DFT results

Calculations on Lu4HfTi3O14 [R-3m] with r2SCAN+U yield a volume of 11.7 Å³ per atom.

With DFT-HSE06, we obtain for monoclinic ordered K1.5Na0.5MgSiO4 [C2] a calculated band gap of 5.51 eV.

Calculations on monoclinic Ga2SiO5 [P2_1/m] (temperature: 300) with Boltzmann equation in PET-MAD, on a structure that the potential relaxed and DFT didn't yield a mean lattice thermal conductivity at 300 K by the Boltzmann equation in a learned potential of 11.68 W/(m K), a lattice thermal conductivity in its best direction at 300 K by the Boltzmann equation in a learned potential of 16.67 W/(m K), a lattice thermal conductivity in its worst direction at 300 K by the Boltzmann equation in a learned potential of 8.55 W/(m K), a ratio of the best direction's lattice thermal conductivity to the worst's at 300 K by the Boltzmann equation in a learned potential of 1.95, a mean lattice thermal conductivity with one isotope of each element at 300 K by the Boltzmann equation in a learned potential of 11.75 W/(m K) and a mean width of the phonons, as a share of their frequency, at 300 K by the Boltzmann equation in a learned potential of 1.52 %.

Calculations on the tetragonal Hg2SnSe4 (103) surface [I-4] with r2SCAN+rVV10 yield a surface energy of 0.49 J/m².

With DFT-r2SCAN, we obtain for SrMgZnN2 [P-3m1] a formation energy of -0.68 eV per atom.

Calculations on cubic MgTi5O8 [F-43m] with DFT-r2SCAN yield a density of 4.27 g/cm³, an energy above competing phases of 63 meV/atom and a cohesive energy of 6.44 eV/atom.

Calculations on tetragonal Sr2CaPbSe4 [P4/mmm] with DFT-HSE06 yield a calculated least direct gap of 1.70 eV.

Calculations on monoclinic SrGe7N10 [Pc] with Meep, on r2SCAN with the gap of HSE06 yield an efficiency of a flat lens's zone at 532 nm of 33 %.

With DFT-HSE06, we obtain for ScSbO4 [I-4m2] a calculated least direct gap of 4.94 eV.

Calculations on Ag2ScInTe4 [I-42m] (temperature: 300, bands: hse06, carriers: holes, doping: 19) with r2SCAN's bands fitted to HSE06's (with spin-orbit coupling) yield a band gap of the bands used, in HSE06 with spin-orbit coupling of 1.42 eV.

Calculations on triclinic Zn(OH)2·H2O [P1] with DFT-r2SCAN yield a hydrostatic piezoelectric coefficient of 13.1 pC/N, a largest piezoelectric shear coefficient of 17.4 pC/N and a largest coupling of a shear thickness vibration of 6.2 %.

With DFT-r2SCAN, we obtain for tetragonal Ge2TeSe2 [P4/nmm] a ratio of the second-greatest to the greatest of the three principal plasma energies of 1, a share of sunlight that a flat surface absorbs of 45 %, a transmittance of daylight through a film 10 nm thick of 12 %, a plasmonic quality −ε1/ε2 at 633 nm of 0.00, a reflectance at 633 nm of 55 % and a contrast of the reflectance between polarisations at 633 nm of 27 points.

Calculations on cubic Ba2ZnTaO6 [Fm-3m] with r2SCAN+rVV10 yield a calculated band gap of 0.00 eV.

When ScS (Fm-3m) is measured, the volume is 17.23 Å³/atom (diffraction). Calculations on B1 ScS with DFT-r2SCAN yield a volume of 17.7 Å³ per atom.

Calculations on BeWO4 [I41/amd] with DFT-HSE06 yield a calculated band gap of 3.61 eV.

Calculations on NbVO5 [Cm] with r2SCAN+rVV10 yield a bulk modulus of 134 GPa.

With DFT-HSE06, we obtain for monoclinic Sr2Dy2CuAuTe3Se3 [P2_1/m] (remark: 4f levels left out) a calculated band gap of 1.22 eV.

With DFT-r2SCAN, we obtain for cubic Ba3V2S8 [I-43d] a magnetic moment of 0.00 μB per atom.

With DFT-r2SCAN, we obtain for hexagonal CaB2O4 [P6_3] a highest vibration at Γ, without the longitudinal shift of 1255 cm⁻¹, a share of the strongest infrared line between 770 and 1250 cm⁻¹ in the strength of all of 20 %, a strength of the strongest infrared line between 770 and 1250 cm⁻¹ of 1344 km/mol per formula unit, a strength per volume of all the infrared lines between 770 and 1250 cm⁻¹ of 82.79 km/mol per Å³ and a strongest infrared line between 770 and 1250 cm⁻¹ of 869 cm⁻¹.

Calculations on the (121) surface of DyCoO3 [Pnma] (no spin) with r2SCAN+U yield a surface energy of 1.82 J/m².

With r2SCAN+rVV10, we obtain for monoclinic ordered W0.875Mo0.125Te2 [Pm] a free path beyond which half of the heat is carried at 300 K by the Boltzmann equation in r2SCAN of 74.6 nm and a share of the heat-carrying phonons' scattering that is by four-phonon collisions at 300 K by the Boltzmann equation in r2SCAN of 3.0 %.

With DFT-r2SCAN, we obtain for rhombohedral Li3NiS8 [R-3] a ratio of the second-greatest to the greatest of the three principal plasma energies of 1, a share of sunlight that a flat surface absorbs of 63 %, a transmittance of daylight through a film 10 nm thick of 70 %, a plasmonic quality −ε1/ε2 at 633 nm of 0.21, a reflectance at 633 nm of 36 % and a contrast of the reflectance between polarisations at 633 nm of 2 points.

Calculations on rhombohedral LiAg3Sc4S8 [R-3m] with DFT-r2SCAN yield a formation energy of -1.55 eV per atom.

With DFT-r2SCAN, we obtain for tetragonal ordered GaSb0.75P0.25 [I-42m] a shear modulus of 39 GPa and a Young's modulus of 96 GPa.

With DFT-r2SCAN, we obtain for BaPt2Be2 [I4/mmm] a magnetic moment of 0.00 μB per atom.

With DFT-PBEsol, we obtain for rhombohedral MnFeAl4N6 [R3m] a bulk modulus of 207 GPa.

With r2SCAN+rVV10, we obtain for the (10-1) surface of HfTi3O8 [Cm] a surface energy of 0.97 J/m².

With DFT-r2SCAN, we obtain for the (210) surface of VRu3C [Pm-3m] a work function of 4.26 eV.

Calculations on the orthorhombic WMo2Se2S4 (001) surface [Cmcm] with r2SCAN+rVV10 yield an ionization energy of 5.53 eV.

With r2SCAN+rVV10, we obtain for orthorhombic MgBe7Te8 [Cmc2_1] a magnetic moment of 0.00 μB per atom.

With r2SCAN+rVV10, we obtain for tetragonal Rb2Li2Mg3H2F8 [I4/mmm] a volume of 11.7 Å³ per atom.

With r2SCAN+rVV10, we obtain for cubic LiSb2Se4 [Fd-3m] a plasma frequency along a of 2.41 eV, a plasma frequency along b of 2.41 eV, a plasma frequency along c of 2.41 eV and a highest plasma frequency of any direction of 2.41 eV.